Computed values

Ge2SiN4 (space group I-42d), -1% axial strain in the [001] direction by r2SCAN => median energy of the optical transitions 9.378 eV, energy relative to the unstrained cell 0.745 meV/atom, uniaxial stress, positive in tension -2.083 GPa
Ba2MnZn2As2O2 (space group I4/mmm), FM ordering by PBEsol+SOC => density of states within about 0.4 eV of the Fermi level 0.283 states/eV per atom, largest spin moment on one atom 4.106 μB, largest orbital moment on one atom, in size 0.004 μB
Ba3Nb2SnO9 (space group P-3m1), +2% isotropic strain within the (10-10) plane by PBEsol+DMFT => largest lasting moment of a d shell in the paramagnet 0.416 μB, largest instantaneous moment of a d shell 1.506 μB, mass enhancement of the quasiparticles 1.443
Ga3Al4As4Sb3 (space group R3m) by MACE-MPA-0 (machine-learned potential) (remark: without LO-TO splitting) => top optical phonon 323 cm-1
Na2Ba2UO2S4 (space group P-1) by HSE06 => computed band gap 2.59 eV
beta-CuAlO2 by MACE-MPA-0 (machine-learned potential) => energy of formation -2.02 eV/atom
RuPd2NiSi4 (space group Pm) by r2SCAN-L => density of states within about 0.2 eV of the Fermi level 0.236 states/eV per atom
InGa3BAs5 (space group R3m), P = 2 GPa by WC => computed band gap 0.00 eV
L10 AuCu (space group P4/mmm), +1.6% uniaxial strain along [110], other dimensions held by TPSS => computed band gap 0.00 eV
NbSn2PtS8 (space group P2/m) by rev-vdW-DF2 => energy of formation -0.60 eV/atom
Nb2MoIrO8 (space group Imm2) by PET-OMat-S (machine-learned potential) => shear modulus (Hill average) 85.32 GPa, Young's modulus (Hill average) 224.5 GPa, Poisson's ratio (Hill average) 0.316, longitudinal speed of sound in a polycrystal 6.790 km/s, transverse speed of sound in a polycrystal 3.524 km/s, elastic Debye temperature 511.1 K
Mg2AgAl (space group P63/mmc), using the Mg2CuAl cell parameters by HSE06 => computed band gap 0.00 eV
LaNbB4 (space group P6/mmm) by PBEsol+DMFT => computed band gap 0.00 eV
PbBi2HfO6 (space group R3) by mBJ => hole mass (harmonic mean over directions) 1.020 m_e
C18H12CuS12 (space group P-1) by r2SCAN+D3(BJ) => volume 12.5 Å³/atom; vs experimental value: volume = 12.90 Å³/atom (293 K, diffraction)
BaAg2Al (space group Cmcm) by MACE-MPA-0 (machine-learned potential) => lowest optical phonon at the zone centre (negative if imaginary) 34.50 cm⁻¹